We ran rVV10 on Se10Sn2TaTi2 [C2/m, no. 12] and found that its atomic volume is 24.8 Å3/atom.
We ran PET-OMat-S (machine-learned potential) on As2Co2Nd [I4/mmm, no. 139] and found that its atomic volume is 16.8 Å3/atom.
When Ag5Cu2 [C2/m, no. 12] is calculated with DFT-r2SCAN, the atomic volume is 15.8 Å3/atom.
We ran DFT-r2SCAN on CaIn2Pt4Y [P-6m2, no. 187] and found that its atomic volume is 20.3 Å3/atom.
We ran PET-OMat-S (machine-learned potential) on KRuS3 [R-3m] and found that its atomic volume is 23.9 Å3/atom.
When AgNaRaS4Si [C2, no. 5] is calculated with MS-B86bl, the atomic volume is 25.2 Å3/atom.
We ran DFT-HSE06 on Mg6STe4Se [C2] and found that its atomic volume is 23.7 Å3/atom.
We ran SevenNet-0 (machine-learned potential) on AgGaSe2 [Pna21, no. 33] and found that its atomic volume is 25.9 Å3/atom. In experiments on AgGaSe2 (I-42d), the volume is 24.26 Å³/atom (diffraction).
We ran PET-OMat-S (machine-learned potential) on Co4CuNiPt4 [Cm, no. 8] and found that its atomic volume is 13.1 Å3/atom.
When MoTa2W9 [P-3m1, no. 164] is calculated with DFT-r2SCAN, the atomic volume is 16.1 Å3/atom.
When Ag4Cu2Ni3 [Cm, no. 8] is calculated with EAM (force field), the atomic volume is 14.4 Å3/atom.
We ran r2SCAN+SOC on RuPtZnAl [F-43m] and found that its atomic volume is 13.6 Å3/atom.